Simulation summary

r2SCAN meta-GGA predicts that titanium orthosilicate in #216 (strained +1.2% in shear between [110] and [001]) has a calculated minimum direct band gap of 4.640 eV.
DFT (PBEsol) predicts that Na2ReCl6 in Fm-3m (remark: doubtful) has an average electron effective mass of 1.19 m_0.
DFT-LDA gives As1 Ga1 Pt6 in #123 a D(E) averaged from about 0.2 eV below to about 0.2 eV above E_F of 0.700 states/eV per atom.
DFT (PBEsol) predicts that cubic Sr2CaWO6 has a volume per atom of 14.0 Å^3/atom. In experiments on Sr2CaWO6 (P21/c), the volume is 13.84 Å³/atom (293 K, diffraction).
r2SCAN meta-GGA gives zirconium germanate in #4 a calculated band-gap energy of 3.88 eV.
DFT (PBEsol) gives CdBe4Se5 in I-4m2 a lowest optical phonon frequency at Γ (imaginary shown as negative) of 48.36 cm-1.
PET-OMat-S (machine-learned potential) gives Ag1 Pt1 in #221 a volume per atom of 16.6 Å^3/atom.
WC predicts that Mo1 O5 Re1 in #9 has a D(E) averaged from about 0.4 eV below to about 0.4 eV above E_F of 0.363 states/eV per atom.
PET-MAD-S 1.6 (machine-learned potential) predicts that Pb2ZrGeN4 in Cm has a volume per atom of 16.5 Å^3/atom.
HSEsol gives zincblende mercury selenide (at the lattice parameters of CdSe) a calculated band-gap energy of 0.00 eV. In experiments on unstrained HgSe (F-43m), the band gap is 0.0 eV (zero-gap material).
DFT-LDA gives WTa3Se4Te4 in P3m1 (+1.5% uniaxial strain along [0001], other dimensions held) (remark: doubtful) a D(E) averaged from about 0.4 eV below to about 0.4 eV above E_F of 0.596 states/eV per atom.
rev-vdW-DF2 predicts that As2 B4 Ga1 N3 in #8 has a hole effective mass (harmonic mean over directions) of 0.471 m_0.
rigid-ion Morse (force field) predicts that zirconium titanate in #13 (remark: without LO-TO splitting) has a highest Γ-point phonon frequency of 919 cm-1. In the lab, ZrTiO4 (zirconium titanate, Zr/Ti disordered, Pbcn) shows a highest zone-centre phonon of 790 cm⁻¹ (powder, Raman spectroscopy).
HSE06 hybrid DFT predicts that a two-dimensional (2D) nanosheet of B1 C1 O1 Sc1 (remark: doubtful) has an EA of 3.68 eV.
DFT (PBE) gives F2 Mo1 O4 Zr1 in #47 a volume per atom of 16.1 Å^3/atom.
MS2 gives C8 Si5 Zr3 in #81 a volume per atom of 12.4 Å^3/atom.